Computed values

IrSrO3 [Cmcm], (010) surface plane by r²SCAN => work function 1.7 eV [measured: IrSrO3 (orthorhombic perovskite, Pnma): work function 5.3 eV (film, XPS secondary electron cut-off)]
Sc3Ru4In [Im-3m], (321) surface by r²SCAN => surface energy σ 2.0 J/m2
Na4NiO3 [Cc] by r2SCAN+U => ρ 2.86 g cm⁻³, energy above the convex hull of competing phases 34 meV atom⁻¹
V5MnCl12 [C2/m] by r2SCAN+U+rVV10 => volume per atom 22 Å³ per atom
Zn2Rh3Mg [P-3m1] by GGA-PBEsol => B_0 173 GPa
GaMgLuO4 [R3m] by r²SCAN => G-modulus 73 GPa, tensile modulus 191 GPa
AlCu8Ge [P21] by r²SCAN => B_0 146 GPa
CoReTb [Cmcm] by r²SCAN => volume per atom 17 Å³ per atom
Zn2ErPr2Ca [P4/mmm], (001) surface plane by r²SCAN => surface energy σ 0.6 J/m2
VTiO3 [R32] by r2SCAN+U => ρ 4.70 g cm⁻³, energy above the convex hull of competing phases 30 meV atom⁻¹
Zn2BaP2 [P-3m1] by r²SCAN => energy above the convex hull of competing phases 43 meV atom⁻¹
lithium vanadium disulfide [P63mc] by r2SCAN+rVV10 (remark: the magnetic order is undecided) => maximum atomic magnetic moment μ_max 1.63 μ_B, spontaneous magnetization 0.00 T